MgZn2O3 [C2221]
functional: rigid-ion Morse (force field)
volume: 11.8 Å³ per atom

Cd3ZnSe2Te2 [P3m1]
functional: Stillinger-Weber (force field)
volume: 29.3 Å³ per atom

Fe$_3$NiO$_4$ [Pmmm]
functional: GGA-PBEsol
volume: 9.5 Å³ per atom

ordered TiTa$_{0.5}$Nb$_{0.5}$Se$_4$ [C2/m]
functional: DFT-LDA
volume: 20.5 Å³ per atom

ordered Si$_{0.5}$Ge$_{0.5}$ [P2$_1$/m], ε$_{biax}$ = +2% in the (001) plane
functional: MACE-MPA-0 (machine-learned potential)
volume: 22.4 Å³ per atom

Al$_2$As$_3$Ga [P3m1]
functional: DFT-LDA
volume: 22.6 Å³ per atom

Na6ZnCd2 [C2/m]
functional: DFT-LDA
volume: 26.1 Å³ per atom

delafossite AgInO$_2$
functional: PET-OMat-S+D3(BJ) (machine-learned potential)
volume: 15.0 Å³ per atom
measured: volume = 14.63 Å³/atom (diffraction)